Computed values

rVV10 predicts that C26H12S8 (P-1) has a lattice constant a of 5.999 Å, a lattice constant b of 13.44 Å, a lattice constant c of 15.22 Å, a density of 1.669 g/cm³, a mean distance to the nearest neighbour of 1.294 Å and a shortest distance from S to its first shell of neighbours of 1.721 Å. In the lab, it shows a = 6.033, b = 13.627, c = 15.26 Å (single crystal, 113 K, single-crystal X-ray diffraction, on the paper's own axes).

r²SCAN predicts that TiAlPt₁₀P₂ (I4/mmm) has a lattice constant a of 5.559 Å, a lattice constant c of 13.68 Å, a density of 16.40 g/cm³ and a mean distance to the nearest neighbour of 2.540 Å.

r²SCAN gives La2SiO5 (C2/c) a lattice constant a of 11.44 Å, a lattice constant b of 11.85 Å, a lattice constant c of 11.66 Å, a density of 4.921 g/cm³, a mean distance to the nearest neighbour of 1.911 Å and a β of the conventional cell of 98.80 °.

r²SCAN gives ordered InP₀.₃₇₅Sb₀.₆₂₅ (C222) a lattice constant a of 3.202 Å, a lattice constant b of 7.864 Å, a lattice constant c of 31.78 Å, a density of 6.724 g/cm³ and a mean distance to the nearest neighbour of 2.878 Å.

r²SCAN predicts that Ta4CoCu3Al4 (Amm2) (at 15 GPa) has a lattice constant a of 7.840 Å, a lattice constant b of 4.897 Å, a lattice constant c of 8.292 Å, a density of 11.28 g/cm³, a mean distance to the nearest neighbour of 2.485 Å and a shortest distance from Co to its first shell of neighbours of 2.329 Å.

r²SCAN predicts that MgPd₄Ag₄ (I4/mmm) has a lattice constant a of 8.407 Å, a lattice constant c of 4.091 Å, a density of 10.12 g/cm³, a mean distance to the nearest neighbour of 2.796 Å, a shortest distance from Ag to its first shell of neighbours of 2.795 Å and a longest distance from Ag to its first shell of neighbours of 2.855 Å.

r²SCAN gives Pd2Cu2Ag3 (Cm) (+3% biaxial strain in the (010) plane) a lattice constant a of 9.161 Å, a lattice constant b of 3.632 Å, a lattice constant c of 6.413 Å, a density of 10.43 g/cm³, a mean distance to the nearest neighbour of 2.683 Å and a shortest distance from Cu to its first shell of neighbours of 2.639 Å.

r²SCAN gives Zr₃TiC₂Sn₂ (P3m1) a lattice constant a of 3.326 Å, a lattice constant c of 14.43 Å, a density of 7.002 g/cm³ and a mean distance to the nearest neighbour of 2.456 Å.

r²SCAN predicts that Mn2CoSi3 (Cmmm) has a lattice constant a of 4.934 Å, a lattice constant b of 8.284 Å, a lattice constant c of 3.938 Å, a density of 5.221 g/cm³, a mean distance to the nearest neighbour of 2.412 Å and a shortest distance from Co to its first shell of neighbours of 2.410 Å.

r²SCAN+D3(BJ) gives InGa₃Tl₄Se₈ (P3m1) (-0.5% biaxial strain in the (0001) plane) a lattice constant a of 3.937 Å, a lattice constant c of 33.30 Å, a density of 6.587 g/cm³, a mean distance to the nearest neighbour of 2.599 Å, a shortest distance from In to its first shell of neighbours of 2.620 Å and a longest distance from In to its first shell of neighbours of 2.785 Å.

r²SCAN gives Pb₇STe₆ (R-3m) a lattice constant a of 4.564 Å, a lattice constant c of 78.17 Å, a density of 7.944 g/cm³ and a mean distance to the nearest neighbour of 3.212 Å.

r²SCAN gives CoIr₃Ge₂ (P-6m2) (at 4 GPa) a lattice constant a of 4.141 Å, a lattice constant c of 5.454 Å, a density of 16.01 g/cm³, a mean distance to the nearest neighbour of 2.470 Å, a shortest distance from Ge to its first shell of neighbours of 2.391 Å and a longest distance from Ge to its first shell of neighbours of 2.391 Å.

r²SCAN predicts that Sc₂CoGaGe (C2/m) (-3% uniaxial strain along [100]) has a lattice constant a of 9.514 Å, a lattice constant b of 4.027 Å, a lattice constant c of 9.728 Å, a density of 5.743 g/cm³, a mean distance to the nearest neighbour of 2.504 Å and a shortest distance from Co to its first shell of neighbours of 2.351 Å.

r²SCAN predicts that chromium diarsenide (CrAs₂) (Pnn2) (at 2.5 GPa) has a lattice constant a of 5.383 Å, a lattice constant b of 6.307 Å, a lattice constant c of 3.057 Å, a density of 6.460 g/cm³, a mean distance to the nearest neighbour of 2.445 Å and a shortest distance from As to its first shell of neighbours of 2.431 Å.

HSE gives CuFeBr2I2 (C2) a lattice constant a of 8.901 Å, a lattice constant b of 11.07 Å, a lattice constant c of 6.171 Å, a density of 4.015 g/cm³, a mean distance to the nearest neighbour of 2.451 Å and a β of the conventional cell of 133.5 °.

r²SCAN predicts that Mg₃Y₂Co₂ (C2/m) (+4.5% biaxial strain in the (010) plane) has a lattice constant a of 10.54 Å, a lattice constant b of 3.953 Å, a lattice constant c of 7.232 Å, a density of 4.117 g/cm³, a mean distance to the nearest neighbour of 2.622 Å and a shortest distance from Y to its first shell of neighbours of 2.837 Å.

GGA-PBEsol predicts that MnAl (Pm-3m) (spins tetrahedral) has a lattice constant a of 2.928 Å, a density of 5.421 g/cm³ and a mean distance to the nearest neighbour of 2.535 Å. When MnAl (CsCl type, Pm-3m) is measured, a = 2.98 Å. When MnAl (τ (L1_0), P4/mmm) is measured, the density is 5.2 g/cm³.

HSE gives tetragonal tungsten bronze K₃Li₂Nb₅O₁₅ (P4/mbm) (+3% biaxial strain in the (110) plane) a lattice constant a of 12.71 Å, a lattice constant c of 4.082 Å, a density of 4.210 g/cm³, a mean distance to the nearest neighbour of 2.101 Å, a shortest distance from Li to its first shell of neighbours of 2.086 Å and a longest distance from Li to its first shell of neighbours of 2.287 Å. Measurements on unstrained K3Li2Nb5O15 (tungsten bronze, P4bm) find a density of 4.3 g/cm³ (single crystal).

r²SCAN gives Y₄Ag₃Zn (P4/mmm) (-2% biaxial strain in the (001) plane) a lattice constant a of 3.536 Å, a lattice constant c of 14.78 Å, a density of 6.692 g/cm³, a mean distance to the nearest neighbour of 3.102 Å, a shortest distance from Y to its first shell of neighbours of 3.070 Å and a longest distance from Y to its first shell of neighbours of 3.736 Å.

r²SCAN gives C14H14I6Sn (Cc) (at 3 GPa) a lattice constant a of 12.52 Å, a lattice constant b of 11.68 Å, a lattice constant c of 13.50 Å, a density of 3.583 g/cm³, a mean distance to the nearest neighbour of 1.429 Å and a shortest distance from Sn to its first shell of neighbours of 2.749 Å. As measured, C14H14I6Sn (Cc) has a = 13.016, c = 14.512 Å (300 K, powder diffraction, on the paper's own axes).

GGA-PBEsol gives Gd₄PtHg₂Ga (Pmmm) (-2.25% uniaxial strain along [010]) a lattice constant a of 3.626 Å, a lattice constant b of 6.915 Å, a lattice constant c of 7.429 Å, a density of 11.54 g/cm³, a mean distance to the nearest neighbour of 3.069 Å and a shortest distance from Gd to its first shell of neighbours of 3.018 Å.

HSE06+D3 predicts that C₂H₅O₃Re (P2₁/c) (at 6 GPa) has a lattice constant a of 5.956 Å, a lattice constant b of 4.545 Å, a lattice constant c of 14.66 Å, a density of 4.562 g/cm³, a mean distance to the nearest neighbour of 1.310 Å and a shortest distance from O to its first shell of neighbours of 1.701 Å. As measured, C2H5O3Re (P21/c) has a = 6.421 Å (single crystal, 150 K, single-crystal X-ray diffraction, on the paper's own axes).

r²SCAN predicts that HgZn2SeTe2 (C222) has a lattice constant a of 4.258 Å, a lattice constant b of 7.450 Å, a lattice constant c of 9.804 Å, a density of 7.107 g/cm³ and a mean distance to the nearest neighbour of 2.651 Å.

r²SCAN+D3(BJ) predicts that SiCl₂F₃I (Cmce) has a lattice constant a of 6.527 Å, a lattice constant b of 8.260 Å, a lattice constant c of 23.41 Å, a density of 2.978 g/cm³, a mean distance to the nearest neighbour of 1.960 Å and a shortest distance from Cl to its first shell of neighbours of 2.493 Å.

r²SCAN gives Cd2Zn3Se3Te2 (R3m) (at 1 GPa) a lattice constant a of 4.225 Å, a lattice constant c of 52.34 Å, a density of 5.622 g/cm³ and a mean distance to the nearest neighbour of 2.554 Å.

GGA-PBEsol predicts that Li₂GaMnSe₄ (P2/m) (spins alternating (001) planes) has a lattice constant a of 6.378 Å, a lattice constant b of 3.670 Å, a lattice constant c of 6.657 Å, a density of 5.101 g/cm³ and a mean distance to the nearest neighbour of 2.585 Å.

r²SCAN+D3(BJ) gives NbWS₂Se₂ (P-3m1) a lattice constant a of 3.311 Å, a lattice constant c of 25.17 Å, a density of 6.934 g/cm³ and a mean distance to the nearest neighbour of 2.479 Å.

r²SCAN gives A15 V3Pt (Pm-3n) a lattice constant a of 4.788 Å, a density of 10.53 g/cm³, a mean distance to the nearest neighbour of 2.465 Å, a shortest distance from Pt to its first shell of neighbours of 2.677 Å and a longest distance from Pt to its first shell of neighbours of 2.677 Å. When V3Pt (Pm-3n) is measured, a = 4.817 Å (A15).

r²SCAN predicts that Fe₃Ni₅ (P4/mmm) (at 9 GPa) has a lattice constant a of 2.466 Å, a lattice constant c of 13.87 Å, a density of 9.073 g/cm³, a mean distance to the nearest neighbour of 2.450 Å, a shortest distance from Fe to its first shell of neighbours of 2.463 Å and a longest distance from Fe to its first shell of neighbours of 2.471 Å.

HSE gives CdZrSi₂O₇ (C2) (-3% uniaxial strain along [100]) a lattice constant a of 6.608 Å, a lattice constant b of 8.719 Å, a lattice constant c of 4.788 Å, a density of 4.590 g/cm³, a mean distance to the nearest neighbour of 1.716 Å and a shortest distance from Cd to its first shell of neighbours of 2.207 Å.

HSE06+D3 predicts that Ga₃AlTeSe₃ (P3m1) has a lattice constant a of 3.837 Å, a lattice constant c of 33.36 Å, a density of 4.691 g/cm³, a mean distance to the nearest neighbour of 2.488 Å, a shortest distance from Al to its first shell of neighbours of 2.468 Å and a longest distance from Al to its first shell of neighbours of 2.603 Å.

r²SCAN gives WCoRu3 (Cm) (+1% uniaxial strain along [001]) a lattice constant a of 8.465 Å, a lattice constant b of 3.745 Å, a lattice constant c of 6.019 Å, a density of 13.47 g/cm³, a mean distance to the nearest neighbour of 2.602 Å and a shortest distance from W to its first shell of neighbours of 2.594 Å.